When the (001) surface plane of orthorhombic cerium gallate (CeGaO3) [Pnma] (8.1 Å thick film) is calculated with optPBE-vdW, the electronic DOS in a window of about ±0.2 eV centered on the Fermi energy is 1.141 states/eV per atom, the DOS spin polarization near E_F is 84.49 % and the largest on-site spin moment is 0.616 Bohr magnetons.

We ran vdW-DF-C09 on neutral Se_i in triclinic Zr3HfS6Se2 [P1] (24 atoms per supercell, pure elements as reference) (remark: doubtful: it includes the strain energy of another functional's geometry) and found that its E_form is 1.28 eV.

When orthorhombic InNi2Cu [Cmcm] is calculated with SevenNet-l3i5 (machine-learned potential), the Hill-averaged shear modulus G_H is 37.85 GPa, the Hill Young's modulus E_H is 104.2 GPa, the Γ-point frequency of the computational cell's topmost phonon branch is 242.1 cm-1, the ΔH_mix relative to Cu3In (P63/mmc) and Ni3In (P63/mmc) is -19.05 meV per atom, the Poisson's ratio ν_H in the Hill approximation is 0.376 and the polycrystalline longitudinal elastic wave velocity v_l is 4.553 km s⁻¹.

We ran r2SCAN on the (10-10) surface of Y6PdBi2 [P-62m] (14.5 Å film) and found that its surface formation energy is 0.83 J/m^2.

When Sn3S4Se2 [C2/m] is calculated with r2SCAN+D3(BJ), the length of lattice vector a is 13.83 Å, the b-axis lattice constant is 3.717 Å, the lattice parameter c is 8.807 Å, the ρ is 4.889 g/cm3, the average nearest-neighbor distance is 2.591 Å and the β angle of the conventional unit cell is 105.5 degrees.

We ran r2SCAN on Cl substituting for S in MgZn3S4 [I-42m] (1 in 16) and found that its length of lattice vector a is 5.498 Å, its lattice parameter c is 10.96 Å, its average of the 4 shortest interatomic distances from the doping site is 2.580 Å and its ΔV_atom/V_atom is 2.099 %.

When Sn4SeTe3 [P2/c] is calculated with HLE17, the calculated energy band gap is 0.33 eV.

We ran r2SCAN+rVV10 on a two-dimensional crystal of monoclinic ordered GaTe0.5Se0.5 [C2/m] (1 layer thick) and found that its CBM depth below vacuum is 3.86 eV.

When Ni substituting for Fe in Sr3TiFe2O9 [P-3m1] (1 in 6) is calculated with r2SCAN, the energy of substitution is 1.95 eV.

When Na3Sn2F6Cl [R-3c] is calculated with r2SCAN, the length of lattice vector a is 5.725 Å and the lattice parameter c is 42.96 Å. Measurements on it find a = 5.741, c = 43.503 Å (296 K, X-ray diffraction).

When orthorhombic RuW5Ta6 [Immm] is calculated with MACE-MPA-0 (machine-learned potential), the atomic volume is 16.9 Å³ per atom.

We ran HSE06 on a slab model of the (100) surface of AgPdF4 (film thickness ca. 11 Å, Miller indices {110} referred to the underlying tetragonal lattice) and found that its calculated energy band gap is 0.00 eV.

When the (100) surface plane of tetragonal AlGa2In2Sb5 [I-4m2] (6.7 Å thick film) is calculated with r2SCAN, the calculated energy band gap is 0.22 eV.

We ran LDA on the (10-10) surface plane of hexagonal Al5Si [P-62m] (4.2 Å thick film) (remark: doubtful) and found that its electronic DOS in a window of about ±0.2 eV centered on the Fermi energy is 0.497 states/eV per atom.

When the (11-20) surface plane of rhombohedral rubidium hydrogen sulfide (RbHS) [R3m] (7.7 Å thick film) is calculated with r2SCAN, the calculated energy band gap is 3.46 eV.

We ran r2SCAN+rVV10 on Te substituting for Bi in Bi4Si3O12 [I-43d] (1 in 8) (remark: doubtful: the result may have an error that comes from the set-up or the analysis) and found that its largest on-site spin moment is 0.215 Bohr magnetons.

We ran rev-vdW-DF2 on Sb_Te (site 3 of 3) in triclinic Hf4S4SeTe3 [P1] (1 out of 6) (remark: doubtful: it relaxed to a cell whose proportions differ from the given one's by over 8%) and found that its electronic DOS in a window of about ±0.4 eV centered on the Fermi energy is 0.237 states/eV per atom.

We ran HSE06 on Au substituting for Ag in AgCu6 [I4/mmm] (1 in 5) and found that its electronic DOS in a window of about ±0.4 eV centered on the Fermi energy is 0.229 states/eV per atom.

We ran PBEsol on Mg_Cu in tetragonal CuLa2LiO2S2 [P-4m2] (1 out of 4) and found that its energy of substitution is 0.40 eV.

When the (101) surface plane of tetragonal Co3Ti2Sc [P4/mmm] (11.3 Å thick film) is calculated with r2SCAN (remark: doubtful), the electronic DOS in a window of about ±0.2 eV centered on the Fermi energy is 0.521 states/eV per atom, the DOS spin polarization near E_F is 43.19 % and the largest on-site spin moment is 1.456 Bohr magnetons.

When orthorhombic AlVZnO4 [Imma] is calculated with r2SCAN, the length of lattice vector a is 5.721 Å, the b-axis lattice constant is 5.822 Å and the lattice parameter c is 8.432 Å.

We ran r2SCAN+D3(BJ)-ATM on neutral v_P (site 2 of 2) in orthorhombic Ga2In2P3As [Amm2] (32 atoms per supercell, pure elements as reference) and found that its E_form is 2.75 eV.

When the (101) surface of Hf3RhCu2 [P4/mmm] (9.2 Å film) is calculated with HSE12, the E_vac − E_F is 3.74 eV.

We ran HISS on Se_O in anatase titania (1 out of 20) and found that its calculated largest spacing between adjacent energy levels near the Fermi level is 2.443 eV and its calculated E_gap (HOMO-LUMO) is 2.443 eV. In experiments on undoped TiO2 (anatase, I41/amd), the band gap is 3.2 eV (bulk value).